Calculations on FeNi$_{3}$ (space group P6$_{3}$/mmc) with PBEsol+SOC yield a calculated band gap of 0.00 eV.

Calculations on rock-salt neptunium monoarsenide with HISS yield a calculated band gap of 0.00 eV.

With DFT (PBEsol), we obtain for Sr2SnO4 (space group P42/ncm) (+1% uniaxial strain along [001]) a calculated band gap of 2.86 eV. Measurements on unstrained Sr2SnO4 (Cmce) find an optical gap of 4.6 eV (roughly, at an unstated temperature, by optical absorption).

Calculations on Co$_{4}$NiRu (space group P3m1) with PBEsol+DMFT yield a calculated band gap of 0.00 eV.

With TPSS, we obtain for PPd$_{2}$SnSr (space group I4mm) (at the lattice parameters of SrPd$_{2}$GeP) a calculated band gap of 0.00 eV.

Calculations on Mn$_{2}$Ni$_{5}$Sb (space group I4/mmm) with hybrid DFT (HSE06) yield a calculated band gap of 0.00 eV.

With hybrid DFT (HSE06), we obtain for AsGa$_{2}$P (space group P$\bar{4}$m2) (at the lattice parameters of In$_{2}$PAs) a calculated band gap of 0.00 eV. When unstrained AsGa2P (alloy, F-43m) is measured, the band gap is 2.0 eV (300 K).

Calculations on AlNV$_{2}$ (space group P6$_{3}$/mmc) with HSEsol yield a calculated band gap of 0.00 eV.

With HSEsol, we obtain for BaAu4Bi4 (space group I4/m) a calculated band gap of 0.00 eV.

With HISS, we obtain for Bi$_{3}$GaSnZn (space group Imm2) a calculated band gap of 0.00 eV.

With SCAN, we obtain for AuFeSb$_{4}$ (space group P2/m) (under biaxial strain of +3% in the (001) plane) a calculated band gap of 0.00 eV.

With hybrid DFT (HSE06), we obtain for HgMg$_{2}$S$_{4}$Zn (space group R3m) (R3m configuration, 40% heteroatomic pairs) a calculated band gap of 2.15 eV.

Calculations on cubic caesium tin chloride (space group Pm$\bar{3}$m) with HSE06+D3(BJ) yield a calculated band gap of 1.37 eV. In the lab, it shows a band gap of 2.83 eV (cubic perovskite, powder, 300 K, UV-visible diffuse reflectance).

With PBEsol+DMFT, we obtain for CuRuZn$_{2}$ (space group P4$_{2}$/mmc) a calculated band gap of 0.00 eV.

Calculations on Br$_{14}$C$_{22}$ (space group C2/m) with SCAN+rVV10 yield a calculated band gap of 1.99 eV.

With hybrid DFT (HSE06), we obtain for B$_{2}$Ga$_{2}$Ru$_{3}$ (space group Cmmm) (under uniaxial strain of +3.6% in the [001] direction) a calculated band gap of 0.00 eV.

With r2SCAN+D3(BJ), we obtain for C$_{4}$H$_{12}$Cl$_{2}$PtS$_{2}$ (space group P2$_{1}$/c) (at 1 gigapascals) a calculated band gap of 2.85 eV.

With WC, we obtain for chalcopyrite silver aluminium diselenide (under uniaxial strain of +1% in the [001] direction) a calculated band gap of 1.03 eV. Experimentally, unstrained AgAlSe2 (I-42d) has a band gap of 2.7 eV (powder, diffuse reflectance).

With hybrid DFT (HSE06), we obtain for F$_{2}$FeS$_{6}$ (space group P$\bar{1}$) ((001)-layered antiferromagnetic order) a calculated band gap of 2.59 eV.

With DSH, we obtain for CsF$_{6}$LiZr (space group P312) (under biaxial strain of -1.5% in the (0001) plane) a calculated band gap of 12.99 eV.

Calculations on SeO2 (space group Pmc21) (at 2 GPa) with r2SCAN+D3(BJ) yield a calculated band gap of 4.15 eV.

Calculations on Ba2Lu2O5 (space group Ima2) (+0.75% biaxial strain in the (100) plane) with hybrid DFT (HSE06) yield a calculated band gap of 3.85 eV.

Calculations on HfPbS$_{3}$ (space group R3c) with vdW-DF3-opt2 yield a calculated band gap of 1.17 eV.

With MGGAC, we obtain for CSi$_{4}$ (space group Imm2) a calculated band gap of 0.00 eV. Measurements on Si0.8C0.2 (alloy, amorphous) find a band gap of 2.0 eV (film, plasma-deposited from SiH4 and C2H4).

Calculations on Hg2SiTe4 (space group P1) with M06-SX yield a calculated band gap of 1.22 eV.

With r2SCAN+rVV10, we obtain for Pb$_{6}$S$_{2}$SeTe$_{3}$ (space group Pmmm) a calculated band gap of 0.21 eV.

Calculations on TiS2 (space group R-3m) (at 4 GPa) with HSE06+D3(BJ) (remark: doubtful) yield a calculated band gap of 0.37 eV. In the lab, TiS2 (C6 (CdI2 type), P-3m1) at ambient pressure shows an optical gap of 0.7 eV (298 K, near-stoichiometric, slightly Ti-rich).

Calculations on Cu$_{3}$Mn$_{3}$Se$_{8}$ (space group R$\bar{3}$m) (↑↑↓) with DFT (r2SCAN) yield a calculated band gap of 0.00 eV.

With DFT (PBEsol), we obtain for NbO$_{6}$Sr$_{2}$V (space group C2/m) (without spin polarization) a calculated band gap of 0.00 eV.

With DFT (r2SCAN), we obtain for CsNiO$_{2}$ (space group Cmcm) (without spin polarization) a calculated band gap of 0.00 eV.

Calculations on C$_{4}$HfSi$_{3}$ (space group P$\bar{4}$3m) (Imm2 configuration, 50% heteroatomic pairs) with M06-HF yield a calculated band gap of 7.17 eV.

With B3PW91, we obtain for Ag$_{3}$BrI$_{2}$ (space group Imm2) a calculated band gap of 2.69 eV.